Formula  Space group  Case  Method  Remark  Result  measured
NaLi2MoF6  R3  -  r²SCAN+U  the magnetic order is undecided  largest atomic moment 1.74 μB; magnetisation 0.30 T; lead of parallel spins over the best other order 0.0 meV per magnetic atom  -
CsSmTe2  R-3m  -  DFT-PBE  -  energy of formation -1.41 eV/atom  -
TaNb3  Pm-3n  -  DFT-r2SCAN  -  energy of formation 0.06 eV/atom  -
KLiSiF₆  P6₃mc, #186  -  r²SCAN0  -  calculated least direct gap 11.59 eV; density 2.79 g/cm³; energy above competing phases 41 meV/atom  -
BiOBr  Pnma  -  HSEsol  -  calculated least direct gap 3.77 eV; density 7.88 g/cm³; energy above competing phases 88 meV/atom  BiOBr (P4/nmm): smallest direct gap = 3.0 eV (293 K, optical absorption); BiOBr (tetragonal, P4/nmm): density = 8.082 g/cm³ (288 K)
K₅Co₂F₁₂  P1̄, #2  -  r²SCAN+U  the magnetic order is undecided  net moment 0.05 μB/atom  -
La₃TaSb₅  P6₃/mcm, #193  -  DFT-r2SCAN  -  density 7.94 g/cm³; energy above competing phases 53 meV/atom; cohesive energy 4.64 eV/atom; states at Fermi level 0.27 per eV per atom  -
MnPdGa₄  P4/nbm, #125  -  DFT-r2SCAN  -  volume 16.4 Å³/atom  -
CsCu₃Se₂  R3̄m, #166  -  DFT-r2SCAN  -  energy of formation -0.51 eV/atom  -
GdMg₂  Fd3̄m, #227  -  DFT-PBE  -  shear modulus 20 GPa; Young's modulus 51 GPa  -
ordered Cd₀.₅Zn₀.₅S  Pmc2₁, #26  -  a fit to the RPA's screening (on r²SCAN's bands)  -  inverse range of the screening 1.25 Å⁻¹  -
Cs₂CoSiO₄  I4̄, #82  -  DFT-r2SCAN  -  volume 17.1 Å³/atom  Cs2CoSiO4 (Cmc21): volume = 18.46 Å³/atom (diffraction)
HP-Bi₂O₃  P31c, #159  compare: structure  PBE against the same structure  -  energy in PBE above the lower structure in its try's report 44 meV per atom  -
Ba₃ZnMn₂O₆  C2, #5  -  DFT-HSE06  -  volume 17.3 Å³/atom  -
Bi₂O₂S  I4/mmm, #139  -  DFT-r2SCAN  -  volume 17.7 Å³/atom  -
LiTl4Cl5  P4/m  element: Li  PBEsol, harmonic  -  lowest optical phonon at Γ (negative if imaginary) by PBEsol 18 cm⁻¹; highest phonon at Γ without the LO shift by PBEsol 298 cm⁻¹; lowest phonon among the waves that double the cell (negative if imaginary) by PBEsol 9 cm⁻¹; most imaginary phonon (negative, or 0 if there is none) by PBEsol 0 cm⁻¹; top of the phonon spectrum by PBEsol 327 cm⁻¹; mean phonon frequency by PBEsol 98 cm⁻¹  -